DFT results

## Ni2RuSi6 in Immm
PET-OMat-S (machine-learned potential) results
bulk elastic modulus: 159 GPa

## MgGeNBi in P3m1
r²SCAN results
electronic density of states near the Fermi level (within about 0.2 eV): 0.121 states/eV per atom

## ScGe2NbO8 in I-4, uniaxial strain ε = +1% along [001]
PBEsol results
E(ε) − E(0): 0.639 meV/atom
σ (uniaxial, tension positive): 2.370 GPa

## ordered In0.6Ga0.4P0.8As0.2 in R3m, uniaxial strain ε = +1.5% along [0001]
PBE results
a-axis length: 4.110 angstrom
length of lattice vector c: 51.29 angstrom
crystallographic density Dx: 4.534 g cm⁻³
average nearest-neighbor distance: 2.482 angstrom
shortest center-to-vertex distance in the As coordination polyhedron: 2.517 angstrom
longest As–neighbour distance in the first coordination sphere: 2.695 angstrom

## Mn3NiCaO8 in R-3m
PBE+U results
magnetic moment per atom: 0.85 μB per atom

## BiInAgNi3 in P3m1
PET-OMat-S (machine-learned potential) results
G_Hill: 25.27 GPa
aggregate Young's modulus Y (VRH): 70.21 GPa
elastic stiffness constant C11: 153.2 GPa
elastic stiffness constant C12: 102.2 GPa
elastic stiffness constant C13: 72.57 GPa
elastic stiffness constant C33: 153.0 GPa

## wurtzite Si0.5Ge0.5, (0001)-plane biaxial strain: +3%
rSCAN results
E(ε) − E(0): 24.41 meV/atom
mean in-plane stress (negative in compression): 5.771 GPa

## AlGa2PAs2 in Pm
GFN1-xTB (tight binding) results
remark: without LO-TO splitting
highest Γ-point phonon frequency: 365 cm-1

## Pb2ZrHfO6 in R3m, +1.6% uniaxial strain along [0001]
GLLB-SC results
calculated band gap Eg: 5.35 eV

## hieratite (K2SiF6)
PBEsol results
a-axis length: 8.072 angstrom
crystallographic density Dx: 2.782 g cm⁻³
average nearest-neighbor distance: 1.967 angstrom
measured: a = 8.133 Å (hieratite), density = 2.66 g/cm³ (cubic)

## TiTaSiGe in Pm
PET-OMat-S (machine-learned potential) results
wavenumber of the lowest-lying optical phonon at the Brillouin zone centre (negative if imaginary): 100.3 cm-1

## ordered GaAs0.5Sb0.5 in Pmn21
PBEsol results
cell volume per atom: 25.5 A^3/atom

## Cs2SnI6 in Fm-3m
PBEsol results
remark: without LO-TO splitting
highest Γ-point phonon frequency: 157 cm-1

## Na2YAgBr6 in Fm-3m
MACE-MPA-0 (machine-learned potential) results
wavenumber of the lowest-lying optical phonon at the Brillouin zone centre (negative if imaginary): -83.62 cm-1

## Nb3AsP2 in C2
PBEsol results
remark: without LO-TO splitting
highest Γ-point phonon frequency: 404 cm-1

## ordered Ta0.5Nb0.5N in P-6, (0001)-plane biaxial strain: -0.5%
MACE-MPA-0 (machine-learned potential) results
E(ε) − E(0): 0.973 meV/atom
mean in-plane stress (negative in compression): -2.762 GPa

## Er3Hf6Mo4Ni in P63/mmc
PBE results
formation energy: -0.08 eV/atom

## CuPt-ordered InAlP2 in R3m
PBEsol results
a-axis length: 4.010 angstrom
length of lattice vector c: 19.66 angstrom
crystallographic density Dx: 3.708 g cm⁻³
average nearest-neighbor distance: 2.408 angstrom
shortest center-to-vertex distance in the Al coordination polyhedron: 2.355 angstrom
longest Al–neighbour distance in the first coordination sphere: 2.421 angstrom

## TaWCo3Cu in R3m
EAM (force field) results
G_Hill: 75.36 GPa
aggregate Young's modulus Y (VRH): 200.9 GPa
elastic stiffness constant C11: 308.6 GPa
elastic stiffness constant C12: 149.8 GPa
elastic stiffness constant C13: 142.7 GPa
elastic stiffness constant C33: 313.9 GPa

## ordered Sn0.5Si0.5O2 in Cmmm
rev-vdW-DF2 results
cell volume per atom: 10.3 A^3/atom

## Al4NiCo3 in R3, uniaxial strain ε = -0.5% along [11-20]
MEAM (force field) results
E(ε) − E(0): -5.419 meV/atom
σ (uniaxial, tension positive): 1.258 GPa

## InSe in R3m
PBE+rVV10L results
calculated band gap Eg: 0.28 eV
measured: band gap = 1.26 eV (300 K, Photoluminescence)

## ordered Sc0.5In0.5N in R-3m, +3% [0001] uniaxial strain, lateral dimensions fixed
PBE results
mh* (harmonic average over directions): 0.431 m_0
E(ε) − E(0): 11.49 meV/atom
σ (uniaxial, tension positive): 10.13 GPa

## Zr2NbV2Re in C2/m, -1.5% biaxial strain in the (010) plane
PET-MAD-S 1.6 (machine-learned potential) results
E(ε) − E(0): 6.634 meV/atom
mean in-plane stress (negative in compression): -4.033 GPa

## Al2RhRu in P4/mmm, uniaxial strain ε = +2% along [110]
TPSS results
electronic density of states near the Fermi level (within about 0.2 eV): 0.434 states/eV per atom
mean carrier speed at the Fermi energy: 5.158 10⁵ m/s

## Ga2NP in P-3m1, under 1.5 GPa pressure
r²SCAN results
electronic density of states near the Fermi level (within about 0.2 eV): 0.257 states/eV per atom

## PdPbS2 in Imma
PET-MAD-S 1.6 (machine-learned potential) results
wavenumber of the lowest-lying optical phonon at the Brillouin zone centre (negative if imaginary): 28.69 cm-1

## SnSi3C2Ge2 in Cm
PET-OMat-S (machine-learned potential) results
formation energy: 0.30 eV/atom

## Al2InPAs2 in I-4m2
GLLB-SC results
calculated min. direct gap: 2.259 eV

## NbTa6C7 in Immm, (010)-plane biaxial strain: -2%
PET-OMat-S (machine-learned potential) results
E(ε) − E(0): 22.21 meV/atom
mean in-plane stress (negative in compression): -16.70 GPa

## Cu2Mn2GeSb in Pmm2, (100)-plane biaxial strain: +2%
PBEsol results
cell volume per atom: 15.0 A^3/atom

## Sn2VWS8 in C2/m
LDA results
remark: doubtful: it includes the strain energy of another functional's geometry
formation energy: -0.61 eV/atom